crystal; case; functional; lattice constant a [Å]; lattice constant b [Å]; lattice constant c [Å]; density [g/cm³]; mean distance to the nearest neighbour [Å]; shortest distance from Ti to its first shell of neighbours [Å]; observed
h-Al2Ti; at 4.5 GPa; DFT-r2SCAN; 3.868; 11.94; 3.941; 3.717; 2.692; 2.690; "Al2Ti (Cmmm): a = 3.959, b = 12.094 Å (diffraction, on the paper's own axes); Al2Ti (I41/amd) at ambient pressure: density 3.512 g/cm³ (X-ray density)"